Computed values

| crystal | space group | case | functional | volume per atom [Å³/atom] | lab value |
|---|---|---|---|---|---|
| tetracobalt nitride | #221 | at 16 GPa | PET-OMat-S (machine-learned potential) | 9.6 | - |
| zinc telluride | #160 | - | LDA | 27.1 | ZnTe (F-43m): volume = 28.08 Å³/atom (diffraction) |
| Ca2TiRh3 | R-3m | - | PET-OMat-S (machine-learned potential) | 18.6 | - |
| η-uranium(VI) oxide | - | - | r2SCAN+SOC | 13.3 | UO3 (Pm-3m): volume = 17.82 Å³/atom (diffraction) |
| Ti₂Rh | #139 | - | PBEsol | 14.8 | - |
| carbon disulfide | #194 | - | LDA | 12.7 | - |
| ZrSnSi₂O₈ | #82 | +1.5% biaxial strain in the (001) plane | MS-B86bl | 10.1 | - |
| YPd2Pb2 | I4/mmm | - | LDA | 22.4 | - |
| CsInBiH | #156 | - | MS-PBEl | 35.2 | - |
| ordered MgHfSb₀.₅As₀.₅ | #63 | +0.5% biaxial strain in the (001) plane | PBEsol | 21.3 | - |
| Li₄RuO₄ | #87 | - | BEEF-vdW | 10.5 | - |
| PbGe2Cl6 | C2/m | -3% uniaxial strain along [100] | r2SCAN+rVV10 | 31.1 | - |
| Ce2CuO4 | I4/mmm | - | r2SCAN | 13.3 | - |
| BiSb₃P₄S₄ | #1 | - | r2SCAN+D3(BJ) | 26.5 | - |
| ZrW₃Si₂ | #42 | - | MACE-MPA-0 (machine-learned potential) | 15.3 | - |
| Ru₃CoNiAl₅ | #99 | at 8 GPa | PET-OMat-S (machine-learned potential) | 12.4 | - |